{"formula": "cubic mercuric telluride", "sg": "F-43m", "case": "using the CdTe cell parameters", "xc": "PBE", "mean distance to the nearest neighbour [Å]": 2.866, "mean distance from the Hg site to its 4 nearest neighbours [Å]": 2.866}
{"formula": "B3As2Sb", "sg": "P3m1", "xc": "HSE06@PBE", "computed smallest direct gap [eV]": 2.284}
{"formula": "Al3B5As8", "sg": "P3m1", "xc": "r²SCAN+D3(BJ)", "energy of formation [eV per atom]": 0.18}
{"formula": "ReMoO6", "sg": "Cmmm", "case": "+1.5% biaxial strain parallel to (100)", "xc": "PBE", "longest distance from Mo to its first shell of neighbours [Å]": 1.954, "strain normal to the (100) plane [%]": -0.463}
{"formula": "YSc5N6", "sg": "Pmmm", "case": "-2% biaxial strain in the (001) plane", "xc": "PBEsol", "computed band gap [eV]": 0.00}
{"formula": "bcc vanadium metal", "xc": "PBEsol", "Poisson's ratio (Hill average)": 0.401, "longitudinal speed of sound in a polycrystal [km/s]": 6.243, "transverse speed of sound in a polycrystal [km/s]": 2.538, "elastic Debye temperature [K]": 363.4, "experimental value": "Poisson's ratio 0.36 (bcc), longitudinal speed of sound 6 km/s (polycrystal, 293 K), transverse speed of sound 2.78 km/s (polycrystal, 293 K), Debye temperature 380 K (bcc, calorimetric)"}
{"formula": "TaV2 Laves phase", "sg": "Fd-3m", "case": "uniaxial [001] strain of +1.5%", "xc": "PBE", "density [g/cm³]": 10.28, "mean distance to the nearest neighbour [Å]": 2.657, "shortest distance from Ta to its first shell of neighbours [Å]": 2.950, "longest distance from Ta to its first shell of neighbours [Å]": 3.096, "mean transverse strain [%]": -0.568}
{"formula": "ZrO2 (zirconium oxide)", "sg": "P42/nmc", "case": "uniaxial [110] strain of +3%", "xc": "PET-MAD-S 1.6 (machine-learned potential)", "volume [Å³ per atom]": 11.5, "experimental value": "unstrained ZrO2 (P42/nmc): volume 11.16 Å³/atom (diffraction)"}
{"formula": "ordered Hf0.5Ti0.5N", "sg": "P4/mmm", "case": "+2% biaxial strain parallel to (001)", "xc": "PBEsol", "remark": "without LO-TO splitting", "top optical phonon [cm⁻¹]": 592}
{"formula": "In5GaN6", "sg": "Pmm2", "xc": "GFN1-xTB (tight binding)", "volume [Å³ per atom]": 16.5}
{"formula": "CuCrO2", "sg": "C2/m", "case": "+1% biaxial strain in the (001) plane, other dimensions held", "xc": "HSE06", "computed band gap [eV]": 3.21, "experimental value": "unstrained CuCrO2 (R-3m): band gap 3.2 eV"}
{"formula": "AuCu3O2", "sg": "R-3m", "xc": "r²SCAN+D4", "mean electron mass [electron masses]": 1.03}
{"formula": "ScCuCr2S4", "sg": "P4/mmm", "case": "under 2.5 GPa", "xc": "r2SCAN", "volume [Å³ per atom]": 16.1}
{"formula": "In3GaTe2Se2", "sg": "P3m1", "xc": "r²SCAN+rVV10", "computed smallest direct gap [eV]": 0.572}
{"formula": "CdHgZn2S4", "sg": "P3m1", "case": "+2.4% biaxial strain parallel to (0001)", "xc": "PBEsol", "volume [Å³ per atom]": 22.7}
{"formula": "CsCdI2Br", "sg": "Pmm2", "xc": "MACE-MPA-0 (machine-learned potential)", "volume [Å³ per atom]": 41.2}